Simulation summary

Formula & Symmetry & Case & experiment & Method & Remark & Result \\
\hline
LaTi2Si2N & I4/mmm & - & - & r2SCAN & - & ρ(300 K) 106.4 micro-ohm cm \\
WRu₃Ga₂ & P4/mmm & - & - & PET-MAD-S 1.6 (machine-learned potential) & - & highest Γ-point phonon frequency of the simulation cell 256.7 1/cm \\
Au₂HgSnTeSe₃ & Cm & - & - & AM05 & - & computed Eg 0.00 eV \\
ScTiAl₄ & F4̄3m & with the lattice vectors of ScHfAl₄ & - & MS1 & - & electronic DOS in a window of about ±0.2 eV centered on the Fermi energy 0.483 states/eV per atom \\
SnGe & P-3m1 & at 2 GPa & - & optB88-vdW & - & volume 29.5 Å³/atom \\
HfMoSi₂C₄ & P3m1 & - & - & PBEsol & - & lowest optical phonon frequency at Γ (imaginary shown as negative) 26.99 1/cm \\
Pt2AuZn3 & P4/mmm & - & - & PBEsol & - & a-axis length 2.839 angstrom; lattice parameter c 10.75 angstrom; ρ 15.01 g/cc; average nearest-neighbor distance ⟨dNN⟩ 2.663 angstrom \\
Ca₆Bi₃IBr₂ & C2/m & - & - & HSE06 & - & computed Eg 1.33 eV \\
BaAl₂PtAu & I4mm & - & - & rMS-RPBEl & - & volume 22.4 Å³/atom \\
AgPt₂Zn₂Ga₂ & R3̄m & - & - & PET-MAD-S 1.6 (machine-learned potential) & - & GH 34.85 GPa; modulus of elasticity (Hill average) 94.42 GPa; second-order elastic constant C11 192.7 GPa; second-order elastic constant C12 106.8 GPa; second-order elastic constant C13 66.00 GPa; second-order elastic constant C33 139.9 GPa \\
Rb2InBiBrCl5 & P1 & - & - & GW (G0W0@PBE) & - & computed Eg 3.64 eV \\
TaNbPt₂S₆Se₂ & Cm & (001) biaxial strain, ε = -3% & - & LDA & - & computed Eg 0.00 eV \\
Pt2Mo-type VNi₂ & Immm & - & - & PBEsol & - & heat of formation -0.27 eV/atom \\
GaSbAs2 & R-3m & on the lattice of GaAlAs2 & - & HSE06 & - & lowest optical phonon frequency at Γ (imaginary shown as negative) 120.9 1/cm \\
Tl₃TaS₄ & I4̄3m & - & - & HSE06 & - & lowest optical phonon frequency at Γ (imaginary shown as negative) 21.93 1/cm \\
CaAuB & P-6m2 & - & - & PBEsol & - & heat of formation -0.14 eV/atom \\
tetragonal Sr₂ZnMoO₆ & - & - & a = 5.587, c = 7.986 Å (diffraction) & HSE06 & - & a-axis length 5.563 angstrom; lattice parameter c 8.003 angstrom; ρ 5.801 g/cc; average nearest-neighbor distance ⟨dNN⟩ 2.057 angstrom \\
Si5C & I-4m2 & on the lattice of Ge5C & - & optB88-vdW & - & electronic DOS in a window of about ±0.2 eV centered on the Fermi energy 0.027 states/eV per atom \\
MnP-type PtSi & - & (100) biaxial strain, ε = +1.5% & unstrained PtSi (Pnma): volume 14.95 Å³/atom (diffraction) & HSE06 & - & volume 15.2 Å³/atom \\
Mg₃V₂O₈ & R3̄m & - & Mg3V2O8 (Cmce): static permittivity 9.59 (polycrystal, microwave measurement at 13.69 GHz) & PBEsol & - & low-frequency dielectric constant 9.1 \\
CoPt₅Fe₂ & I4/mmm & - & - & PBEsol & - & volume 13.8 Å³/atom \\
Cs₂HfCl₄Br₂ & I4/mmm & - & - & TM & doubtful & electron effective mass m* 1.64 mₑ \\
Ga₂SeTe₂ & Cc & (010) biaxial strain, ε = -1.5% & - & r2SCAN & - & lowest optical phonon frequency at Γ (imaginary shown as negative) 42.06 1/cm; relative permittivity εr (electronic contribution, averaged over directions) 8.109; orientationally averaged refractive index in the long-wavelength limit 2.848 \\
Sc₄SbTe₄ & C2/m & ε_[001] = -2%, uniaxial & - & N12 & - & computed Eg 0.00 eV \\